DFT results

## Sn5GeSiC (space group Pm)
GGA-PBEsol results
cell volume per atom: 26.0 Å^3/atom

## molybdenum triselenide (space group P6_322)
LDA results
cell volume per atom: 21.9 Å^3/atom

## In7P2As3Sb2 (space group R3m)
GGA-PBEsol results
cell volume per atom: 29.1 Å^3/atom

## SrPtSi3 (space group I4mm)
AM05 results
cell volume per atom: 18.2 Å^3/atom

## CoAl4 (space group I4/mmm)
GGA-PBEsol results
cell volume per atom: 14.3 Å^3/atom

## GaAlPAs (space group R3m), -2% uniaxial strain along [0001]
LDA results
cell volume per atom: 20.8 Å^3/atom

## Sr2RuGa (space group R3m), +1.5% biaxial strain in the (0001) plane
MS-PBEl results
cell volume per atom: 34.2 Å^3/atom

## MgZrN2 (space group R-3m), +1% biaxial strain in the (0001) plane
GGA-PBEsol results
cell volume per atom: 11.5 Å^3/atom

## tin(II) oxide (space group Pmn2_1)
r²SCAN+rVV10 results
cell volume per atom: 19.0 Å^3/atom
experimental value: SnO (P4/nmm): volume = 17.48 Å³/atom (diffraction)

## TiRh2Ni (space group P4/mmm)
GAM results
cell volume per atom: 13.6 Å^3/atom

## CaMg3Se4 (space group Cm), at 3 GPa
r²SCAN results
cell volume per atom: 24.9 Å^3/atom

## Hf3TaCN3 (space group Pmm2)
r²SCAN results
cell volume per atom: 11.5 Å^3/atom

## HfZrNi2 (space group Amm2)
SevenNet-l3i5 (machine-learned potential) results
cell volume per atom: 16.5 Å^3/atom

## KLiSe (space group P4/nmm)
rSCAN results
cell volume per atom: 24.3 Å^3/atom
experimental value: volume = 24.62 Å³/atom (diffraction)

## MgSnP2O8 (space group C2/m), -1.5% biaxial strain in the (100) plane
r²SCAN results
cell volume per atom: 11.2 Å^3/atom

## Mo3Ag (space group Pm-3n)
WC results
cell volume per atom: 15.7 Å^3/atom

## zinc telluride (space group P-3m1)
MACE-MPA-0+D3(BJ) (machine-learned potential) results
cell volume per atom: 28.8 Å^3/atom
experimental value: ZnTe (F-43m): volume = 28.08 Å³/atom (diffraction)

## selenium monosulfide (space group P1), +3% biaxial strain in the (010) plane
r²SCAN+D3(BJ) results
remark: doubtful: it relaxed to a cell whose proportions differ from the given one's by over 8%
cell volume per atom: 26.3 Å^3/atom

## SrHe2TiF6 (space group Fm-3m)
SevenNet-l3i5 (machine-learned potential) results
cell volume per atom: 16.3 Å^3/atom

## Cd4MgSeTe4 (space group I-4m2)
GGA-PBEsol results
cell volume per atom: 32.7 Å^3/atom

## HgGa4As4S (space group R3m)
r²SCAN results
cell volume per atom: 23.3 Å^3/atom

## SrZnO2 (space group R-3m), +2.4% biaxial strain in the (0001) plane
GGA-PBEsol results
cell volume per atom: 19.1 Å^3/atom
experimental value: unstrained SrZnO2 (Pnma): volume = 13.90 Å³/atom (diffraction)

## ZnCN2 (space group R-3m)
WC results
cell volume per atom: 10.4 Å^3/atom
experimental value: ZnCN2 (I-42d): volume = 13.16 Å³/atom (293 K, diffraction)

## MgHg4STe4 (space group I-4m2), +0.75% biaxial strain in the (001) plane
HSE results
cell volume per atom: 33.2 Å^3/atom